DFT results

Br1 Cl1 H2 O2 Pb1 Sr1 in P3m1, No. 156, ε = +1.6% along [11-20], all other strain components zero by HSE06+BSE => n at 589 nm including e–h interaction 2.124
Na1 O12 Pb4 Ta3 in Im-3m, No. 229 by HSE06+BSE => n at 589 nm including e–h interaction 2.669
γ-MgH2 in Pbcn, No. 60, +1.6% uniaxial strain parallel to [010] by HSE06+BSE => n at 589 nm including e–h interaction 2.195; vs measured: unstrained MgH2 (alpha, rutile type, P42/mnm): refractive index = 1.96 (at 589.3 nm, along c, optical measurement)
Mg1 Se1 in P6_3/mmc, No. 194 by HSE06+BSE => n at 589 nm including e–h interaction 2.529; vs measured: Mg1 Se1 (phase not stated): refractive index = 2.44 (at 589 nm)
Cd1 Mg1 S2 in Pmc2_1, No. 26 by HSE06+BSE => n at 589 nm including e–h interaction 2.458
Ge1 Se2 in I-42d, No. 122 by G0W0+BSE => n at 589 nm including e–h interaction 2.696; vs measured: Ge1 Se2 (phase not stated): refractive index = 2.83 (at 589 nm, middle principal value)
O3 Sn1 Zr1 in Amm2, No. 38, +1% isotropic strain within the (010) plane by HSE06+BSE => n at 589 nm including e–h interaction 2.597
Y3ScIn4O12 in Pm by HSE06+BSE => n at 589 nm including e–h interaction 2.111
Ga5 La3 O14 Sn1 in P321, No. 150, -1% isotropic strain within the (0001) plane by HSE06+BSE => n at 589 nm including e–h interaction 1.986
2H-ScCuO2 in P63/mmc, +3% shear strain between [11-20] and [1-100] by HSE06+BSE => n at 589 nm including e–h interaction 2.500
Be2 Se2 Te1 Zn1 in I-4m2, No. 119 by G0W0+BSE => n at 589 nm including e–h interaction 2.744
theta-Al2O3 in C2/m, No. 12, shear strain of +3.38% between the [100] and [010] directions by HSE06+BSE => n at 589 nm including e–h interaction 1.803; vs measured: unstrained Al2O3 (sapphire, R-3c): refractive index = 1.762 (mean index)
wurtzite-derived ZnSiN2, shear strain of +4.5% between the [001] and [100] directions by HSE06+BSE => n at 589 nm including e–h interaction 2.301; vs measured: ZnSiN2 (Pna21): refractive index = 2.179 (film, at 676.4 nm, in the basal plane, TE min guided mode, assumed to be n_x)
alpha-Ga2O3, +2.4% isotropic strain within the (10-10) plane by HSE06+BSE => n at 589 nm including e–h interaction 2.035; vs measured: Ga2O3 (R-3c): refractive index = 2.01 (film, 269 nm, at 633 nm, spectroscopic ellipsometry)
Ga1 H1 S1 in P1, No. 1 by G0W0+BSE => n at 589 nm including e–h interaction 2.408
Hf3 O8 Zr1 in Pm, No. 6 by HSE06+BSE => n at 589 nm including e–h interaction 2.355
KYHfTiO6 in F-43m, at 4 GPa by G0W0+BSE => n at 589 nm including e–h interaction 2.240
Br1 H1 O1 Sr1 in P6_3mc, No. 186 by HSE06+BSE => n at 589 nm including e–h interaction 1.898
PbZrSi2O7 in C2, on the lattice of CaZrSi2O7 by G0W0+BSE => n at 589 nm including e–h interaction 1.998
Al2 La1 Lu1 O6 in P4/mmm, No. 123 by HSE06+BSE => n at 589 nm including e–h interaction 2.165
Ga1 S1 in Pnnm, No. 58, initialized in the P21/c phase by HSE06+BSE => n at 589 nm including e–h interaction 3.179; vs measured: Ga1 S1 (P63/mmc): refractive index = 2.715 (at 633 nm)
B1 Ga2 N3 in Imm2, No. 44, 2.5 GPa by G0W0+BSE => n at 589 nm including e–h interaction 2.387
SrZrO3 in Cmcm by HSE06+BSE => n at 589 nm including e–h interaction 2.168
Ge2 N2 O1 in Cmc2_1, No. 36, +1.5% uniaxial strain parallel to [100] by HSE06+BSE => n at 589 nm including e–h interaction 2.088; vs measured: Ge2 N2 O1 (phase not stated): refractive index = 1.8 (film, GeO2 layer nitrided by long ammonia anneal)